At the r2SCAN+rVV10 level, (Mg, Zr)-codoped GaN in the rocksalt structure (16.7% and 16.7% of cation sites, respectively) (stress-free, one quasi-random Ga32Mg8Zr8N48 cell) (remark: not checked against measurements) shows an a-axis lattice parameter of 4.313 Å.

At the DFT (r2SCAN) level, MgCu4In (F-43m) shows an a-axis length of 6.986 Å. Measurements on it find a = 7.059 Å (diffraction).

According to r2SCAN+rVV10, zinc and vanadium co-doped AlN, hexagonal BN-like polymorph with planarity enforced, 4.17% and 2.08% of cation sites respectively (stress-free, one quasi-random Al45Zn2VN48 cell) (remark: not checked against measurements) has an a-axis lattice parameter of 3.293 Å and a c-axis length of 4.166 Å.

At the hybrid DFT (HSE06) level, wurtzite Al0.75Sc0.25N with In on 8.33% of the cation sites (stress-free, one quasi-random Al32Sc12In4N48 cell) (remark: not checked against measurements) shows an a-axis lattice parameter of 3.251 Å and a c-axis length of 5.076 Å.

According to DFT (LDA), wurtzite Al0.67Sc0.33N with B on 12.5% of the cation sites (stress-free, one quasi-random Al26Sc16B6N48 cell) (remark: not checked against measurements) has an a-axis lattice parameter of 3.224 Å and a c-axis length of 4.799 Å.

At the DFT (PBEsol) level, polar o-HfO2 with 12.5% of the cations replaced by Gd and 3.12% of the O sites left vacant as compensation ((001) film at +2% biaxial strain, one quasi-random Hf28Gd4O62 cell) (remark: not checked against measurements) shows an a-axis lattice parameter of 5.355 Å, a b of 5.165 Å and a c-axis length of 5.055 Å.

At the DFT (r2SCAN) level, Li4Sr3Sb4 (Immm) (axes a < b < c) (remark: without dispersion, so weakly bound layers or chains may lie too far apart) shows an a-axis length of 4.825 Å, a lattice constant b of 7.521 Å and a unit cell dimension c of 15.877 Å. When it is measured, a = 4.88, b = 7.5, c = 15.84 Å (diffraction, on the paper's own axes).

According to r2SCAN+rVV10, Al0.75Sc0.25N (wurtzite), La content 8.33% of cation sites ((0001) film at +3% biaxial strain, one quasi-random Al32Sc12La4N48 cell) (remark: not checked against measurements) has an a-axis lattice parameter of 3.391 Å and a c-axis length of 4.925 Å.

At the DFT (PBEsol) level, AlN (wurtzite), Be content 8.33% and Si content 8.33% of cation sites (stress-free, one quasi-random Al40Be4Si4N48 cell) (remark: not checked against measurements) shows an a-axis lattice parameter of 3.079 Å and a c-axis length of 4.930 Å.

According to DFT (PBEsol), AlB2-type BaGa2 has an a-axis length of 4.375 Å and a unit cell dimension c of 5.028 Å. Experimentally, it has a = 4.429, c = 5.076 Å (AlB2 type).

At the DFT (r2SCAN) level, AlN:Ca,O (layered hexagonal, planarity enforced, Ca = 8.33% of cations, O = 8.33% of anions) (stress-free, one quasi-random Al44Ca4N44O4 cell) (remark: not checked against measurements) shows an a-axis lattice parameter of 3.333 Å and a c-axis length of 4.248 Å.

According to DFT (LDA), Al0.75Sc0.25N (wurtzite), Ca content 2.08% and Si content 2.08% of cation sites (stress-free, one quasi-random Al34Sc12SiCaN48 cell) (remark: not checked against measurements) has an a-axis lattice parameter of 3.208 Å and a c-axis length of 4.964 Å.

At the DFT (LDA) level, the Sr3Ti2O7 member of the Ruddlesden-Popper homologous series ((001) film clamped to the lattice of SrMoO3, space group Cmc21, the ideal Ruddlesden-Popper cell's axes a ≤ b) (remark: not checked against measurements; functionals give different space groups) shows a cell length a of 3.919 Å, a lattice constant b of 3.919 Å, a cell length c of 19.784 Å, a unit-cell volume per formula unit (V/Z) of 151.93 Å³ and an average M–X–M angle between connected octahedra of 175.0 deg.

According to hybrid DFT (HSE06), polar orthorhombic Hf0.5Zr0.5O2 (space group 29) with a cation-site Ge fraction of 6.25% (stress-free, one quasi-random Hf15Zr15Ge2O64 cell) (remark: not checked against measurements) has an a-axis lattice parameter of 5.297 Å, a b of 5.022 Å and a c-axis length of 5.059 Å.

At the DFT (PBEsol) level, polar o-Hf0.5Zr0.5O2 with 6.25% of the cations replaced by Gd and 1.56% of the O sites left vacant as compensation (stress-free, one quasi-random Hf15Zr15Gd2O63 cell) (remark: not checked against measurements) shows an a-axis lattice parameter of 5.259 Å, a b of 5.053 Å and a c-axis length of 5.088 Å.

At the DFT (r2SCAN) level, Ta2CrB2 (P4/mbm) shows an a-axis length of 5.914 Å and a unit cell dimension c of 3.224 Å. Measurements on it find a = 5.905, c = 3.231 Å (powder, experimental cell quoted from ICSD 613557).

At the RPBE level, D022 HfGa3 (I4/mmm) shows an a-axis length of 3.937 Å and a unit cell dimension c of 9.175 Å. Experimentally, it has a = 3.881, c = 9.032 Å (diffraction).

According to r2SCAN+rVV10, perovskite (BaTiO3)_8 containing 1 Ti-site Y and 1 O-site F (lowest arrangement found, stress-free, space group P1, pseudocubic axes a ≤ b ≤ c) (remark: not checked against measurements) has a cell length a of 4.050 Å, a lattice constant b of 4.069 Å, a cell length c of 4.076 Å, a unit-cell volume per formula unit (V/Z) of 67.18 Å³, an average M–X–M angle between connected octahedra of 171.8 deg and a max(abs(α − 90°), abs(β − 90°), abs(γ − 90°)) of 0.2 deg.

According to r2SCAN+rVV10, AlN (wurtzite), Gd content 16.7% of cation sites ((0001) film at +1% biaxial strain, one quasi-random Al40Gd8N48 cell) (remark: not checked against measurements) has an a-axis lattice parameter of 3.260 Å and a c-axis length of 5.067 Å.

According to DFT (r2SCAN), CaCuBi (P6_3/mmc) (remark: without dispersion, so weakly bound layers or chains may lie too far apart) has an a-axis length of 4.553 Å and a unit cell dimension c of 8.305 Å. When it is measured, a = 4.559, c = 8.053 Å (BeZrSi type).

According to r2SCAN+rVV10, BeO (wurtzite), Mg content 16.7% of cation sites (stress-free, one quasi-random Be40Mg8O48 cell) (remark: not checked against measurements) has an a-axis lattice parameter of 2.791 Å and a c-axis length of 4.463 Å.

According to RPBE, L12 ScIr3 (Pm-3m) has an a-axis length of 3.965 Å.

At the DFT (r2SCAN) level, magnesium and tantalum co-doped AlN, hexagonal BN-like polymorph with planarity enforced, 25% and 12.5% of cation sites respectively (clamped to the wurtzite phase's (0001) plane at 0% biaxial strain, one quasi-random Al30Mg12Ta6N48 cell) (remark: not checked against measurements) shows an a-axis lattice parameter of 3.221 Å and a c-axis length of 4.481 Å.

At the DFT (r2SCAN) level, h-BN-like ZnO with 33.3% Ca substitution on the cation sublattice, layers constrained to be planar (stress-free, one quasi-random Zn32Ca16O48 cell) (remark: not checked against measurements) shows an a-axis lattice parameter of 3.591 Å and a c-axis length of 4.613 Å.